{"formula": "orthorhombic AlGaTlP3", "sg": "Imm2, no. 44", "case": "(0 1 0) surface, 8.0 Å film", "xc": "r2SCAN+D3(BJ)", "calculated min. direct gap [eV]": 1.400}
{"formula": "monoclinic ordered In0.75Ga0.25N", "sg": "Cm, no. 8", "case": "(0 1 0) surface, 8.6 Å film", "xc": "HSEsol", "calculated min. direct gap [eV]": 1.484}
{"formula": "hexagonal WO3", "sg": "P6/mmm, no. 191", "experimental value": "WO3 (P21/c): smallest direct gap 3.5 eV (direct optical gap, photoelectrochemical)", "xc": "DFT-HSE06", "calculated min. direct gap [eV]": 2.503}
{"formula": "tetragonal ThOS", "sg": "P4/nmm, no. 129", "case": "(1 0 0) surface, 7.9 Å film", "experimental value": "ThOS (P4/nmm): optical gap 2.22 eV (at an unstated temperature, by optical absorption, on a single crystal)", "xc": "TPSS", "calculated min. direct gap [eV]": 2.294}
{"formula": "InAl2As3", "sg": "I-4m2", "case": "(100) surface, 8.2 Å film", "xc": "HSE06@PBE", "calculated min. direct gap [eV]": 2.083}
{"formula": "delafossite InCuO2", "case": "(11-20) surface, 5.0 Å film", "xc": "DFT-PBEsol", "calculated min. direct gap [eV]": 0.387}
{"formula": "bulk Janus 3R-MoSSe", "case": "atomically thin sheet, 3 layers", "xc": "rev-vdW-DF2", "remark": "doubtful: the gap is so narrow that the bands may be crossed or inverted", "calculated min. direct gap [eV]": 0.391}
{"formula": "vacancy-ordered double perovskite Rb2SnBr6", "sg": "Fm-3m", "case": "(111) surface, 12.3 Å film", "xc": "HSE06@PBE", "calculated min. direct gap [eV]": 2.568}
{"formula": "monoclinic MoW2S4Se2", "sg": "Cm, no. 8", "xc": "r2SCAN+D3(BJ)", "calculated min. direct gap [eV]": 1.519}
{"formula": "alpha-CaF2", "case": "(1 1 1) surface, 15.9 Å film", "experimental value": "bulk CaF2 (Fm-3m): smallest direct gap 12.1 eV (far-UV reflectance)", "xc": "HSE06@PBE", "calculated min. direct gap [eV]": 8.908}
{"formula": "rhombohedral WSSe", "sg": "R3m, no. 160", "experimental value": "WSSe (alloy, P63/mmc): optical gap 1.77 eV (1 layer, micro-photoluminescence peak)", "xc": "HSE06@PBE", "calculated min. direct gap [eV]": 2.338}
{"formula": "orthorhombic Sb2S2BrI", "sg": "Pmn21, no. 31", "xc": "PBEsol+D3", "calculated min. direct gap [eV]": 1.658}
{"formula": "trigonal ZnSiN2", "sg": "P3m1, no. 156", "xc": "HSE06@PBE", "calculated min. direct gap [eV]": 2.047}
{"formula": "orthorhombic GeSc2SeTe3", "sg": "Imm2, no. 44", "xc": "DFT-PBE", "calculated min. direct gap [eV]": 0.395}
{"formula": "trigonal ordered Ga0.75Al0.25N", "sg": "P3m1, no. 156", "case": "(11-20) surface, 4.7 Å film", "experimental value": "Ga0.75Al0.25N (alloy, P63mc): band gap 3.95 eV (film, 106 nm, 300 K, spectroscopic ellipsometry)", "xc": "DFT-PBEsol", "calculated min. direct gap [eV]": 1.442}
{"formula": "orthorhombic AlH3", "sg": "Pnnm, no. 58", "experimental value": "AlH3 (R-3c): optical gap 3.72 eV (powder, UV-vis diffuse reflectance absorption edge)", "xc": "HSE06@PBE", "calculated min. direct gap [eV]": 4.447}
{"formula": "PbFCl-type LaOCl", "case": "(1 0 0) surface, 4.1 Å film", "xc": "PBE+D3(BJ)", "calculated min. direct gap [eV]": 4.774}
{"formula": "tetragonal LiBGeO4", "sg": "I-4, no. 82", "xc": "DFT-HSE06", "calculated min. direct gap [eV]": 6.915}
{"formula": "zinc-blende GaN", "sg": "F-43m", "case": "(110) surface, 9.6 Å film", "experimental value": "bulk GaN (zincblende, F-43m): band gap 3.3 eV (direct)", "xc": "BLYP", "calculated min. direct gap [eV]": 1.329}
{"formula": "monoclinic Bi2Sb2SeTe5", "sg": "Pm, no. 6", "xc": "DFT (LDA)", "remark": "doubtful: the gap is so narrow that the bands may be crossed or inverted", "calculated min. direct gap [eV]": 0.105}
{"formula": "hexagonal MoTe2", "experimental value": "smallest direct gap 1.03 eV (room-temperature photoluminescence)", "xc": "DFT-HSE06", "calculated min. direct gap [eV]": 1.498}
{"formula": "monoclinic ordered GaAs0.5P0.5", "sg": "Cm, no. 8", "experimental value": "GaAs0.5P0.5 (alloy, F-43m): smallest direct gap 2.04 eV (polycrystal, 1e+17 carriers per cm³, 300 K, electroreflectance)", "xc": "HSE06@PBE", "calculated min. direct gap [eV]": 1.757}
{"formula": "orthorhombic ordered Sn0.5Ge0.5Se", "sg": "Pmc21, no. 26", "case": "atomically thin sheet, 2 layers", "xc": "DFT (LDA)", "calculated min. direct gap [eV]": 0.899}
{"formula": "trigonal ordered GaSe0.5S0.5", "sg": "P3m1, no. 156", "case": "atomically thin sheet, 2 layers", "xc": "PBE+D3(BJ)", "calculated min. direct gap [eV]": 1.726}